Q: What does r2SCAN+rVV10 give for the neutral Cu vacancy in monoclinic Cu₃Ga₃Te₄Se₂ (C2, No. 5)?
A: The change of the net moment by a vacancy is 0.00 μB.

Q: What does DFT-HSE06 give for orthorhombic Cd₂ZnSe₃ (Imm2, No. 44)?
A: The computed least direct gap is 1.71 eV and the computed band gap with spin-orbit coupling is 1.59 eV.
Experiment gives Cd2ZnSe3 (alloy, P63mc) a band gap of 1.99 eV (295 K, photoluminescence).

Task: estimate the DFT-r2SCAN result for Zr₂InC MAX phase.
Answer: surface energy of the lowest termination of the easiest face at the C-rich limit 0.88 J/m² and work function of the lowest termination of the easiest face at the C-rich limit 4.25 eV

Q: What does DFT-r2SCAN give for CaAl2O4 (P63)?
A: The formation energy is -3.31 eV/atom.
Measurements on CaAl2O4 (P21/c) find a formation enthalpy of -2323 kJ/mol (298 K).

Q: What does r2SCAN+U give for triclinic Li₁₆Mn₇NbTe₈O₄₈ (P1, No. 1)?
A: The volume is 9.6 Å³/atom.

Task: estimate the DFT-r2SCAN result for Al6C3N2 (R-3m).
Answer: mean surface energy of the equilibrium shape 1.32 J/m², share of the equilibrium shape on its main form of face 53 %, flatness of the equilibrium shape 1.61, elongation of the equilibrium shape 1, sphericity of the equilibrium shape 0.81 and formation energy of a 5 nm particle -0.544 eV per atom

Q: What does DFT-r2SCAN give for the (10-11) surface of YbMn2Sb2 (P-3m1)?
A: The work function is 3.58 eV.

Q: What does an estimate of Ce³⁺'s light (PBEsol ΔSCF and a learned potential's force constants, scaled to measurement) give for tetragonal tricalcium aluminate (Ca₃Al₂O₆) (I4/mmm, No. 139) (site: Ca1)?
A: The estimated energy of Ce³⁺'s 5d-4f emission is 1.51 eV.

Q: What does DFT-r2SCAN give for tetragonal Pt₅AlSb (P4/mmm, No. 123)?
A: The density is 15.98 g/cm³, the energy above competing phases is -6 meV/atom, the cohesive energy is 5.51 eV/atom and the states at Fermi level is 0.16 per eV per atom.

Task: estimate the DFT-HSE06 result for rhombohedral LiGdTe₂ (R-3m, No. 166).
Answer: computed least direct gap 1.79 eV

Q: What does DFT-r2SCAN give for monoclinic Fe₁₅RuP₆₄ (C2, No. 5)?
A: The shear modulus is 130 GPa and the Young's modulus is 301 GPa.

Q: What does DFT-r2SCAN give for hexagonal dysprosium manganite (DyMnO₃) (P6₃cm, No. 185)?
A: The gain of a non-collinear order over the lowest collinear one is 5.6 meV per magnetic atom, the gain of a non-collinear order with the crystal held is 5.6 meV per magnetic atom, the gain of a non-coplanar order over the lowest flat or collinear one is 0.0 meV per magnetic atom, the gain of the lowest order found, collinear or not, over the try's own is 5.6 meV per magnetic atom, the angle between the nearest spins that lie on no one line is 120 ° and the lead of the lowest order, collinear or not, over parallel spins is 46 meV per magnetic atom.